With r²SCAN, we obtain for BiKMg(1 0 0) surface (No. 129) (4.9 Å thick) a surface energy σ of 0.39 J/m^2.

With HSE, we obtain for ordered AlP0.4As0.4Sb0.2(0 1 0) surface (No. 44) (4.0 Å thick) an ionisation energy of 5.39 eV.

Calculations on a neutral Cr vacancy (4-fold site) in Cr2F5 (C2/c) (28-atom cell) with PBEsol+U yield a net magnetic moment of the simulation cell (spin only) of 22 μB and a maximum atom-resolved spin moment of 3.813 μB.

Calculations on NW(10-10) surface (No. 186) (5.1 Å thick) with GGA-PBE yield a work function of 4.92 eV. Experimentally, NW (phase not stated) has a work function of 5 eV.

With HSE06@PBE, we obtain for the (100) surface of rutile GeO2 (P42/mnm) (4.4 Å film) a computed bandgap energy of 4.22 eV. Measurements on bulk GeO2 (rutile, P42/mnm) find a band gap of 4.68 eV (10 K, optical absorption).

With GGA-PBE, we obtain for BaH2(0 1 0) surface (No. 62) (8.2 Å thick) (remark: doubtful: it includes the strain energy of another functional's geometry) a surface energy σ of 0.45 J/m^2.

With GGA-PBEsol, we obtain for I substituting for Te in a sheet of TiPtSe3Te (1 in 6) a density of states N(E) averaged over approximately EF ± 0.4 eV of 0.224 states/eV per atom.

With LAK, we obtain for O2Si(1 0 0) surface (No. 33) (5.1 Å thick) an ionisation energy of 8.82 eV. Measurements on O2Si (amorphous) find an ionisation energy of 9.4 eV.

With optB88-vdW, we obtain for an As atom occupying a S lattice site (As_{S}) (site 5 of 6) in MoS6TiW (No. 156) (16.7% As doping) a density of states N(E) averaged over approximately EF ± 0.4 eV of 0.523 states/eV per atom.

With MACE-MPA-0 (machine-learned potential), we obtain for ordered Hf0.5Zr0.5NbO4 (No. 121) a mean atomic volume of 11.2 Å^3/atom.

With DFT-LDA, we obtain for the (10-11) surface of BaMg2Sb2 (P-3m1) (7.4 Å film) an EA of 3.43 eV.

With GGA-PBEsol, we obtain for an As atom occupying a Te lattice site (As_{Te}) in a sheet of MoTe2 (4.17% As doping) (remark: doubtful) a work function of 4.92 eV.

Calculations on a neutral Sb-on-Ge antisite (Sb_{Ge}) in a sheet of GeSb2Se2Te2 (28-atom cell, chemical potentials of the pure elements) with optB88-vdW (remark: doubtful: it includes the strain energy of another functional's geometry) yield a defect formation enthalpy ΔHf of 0.19 eV.

Calculations on a N atom occupying a P lattice site (N_{P}) in ordered Al0.5Ga0.5P (No. 115) (1/16 substitution) with GGA-PBEsol yield a substitution energy of -0.02 eV.

With r²SCAN, we obtain for the (010) surface of TiMo3N2 (Imm2) (4.2 Å film) a work function of 3.94 eV.

With HSE06@PBE, we obtain for monoclinic Ga2Se3(0 1 0) surface (17.5 Å thick) a computed minimum vertical band gap of 2.155 eV. Experiment gives bulk Ga2Se3 (β, Cc) a band gap of 1.98 eV (300 K, electrical).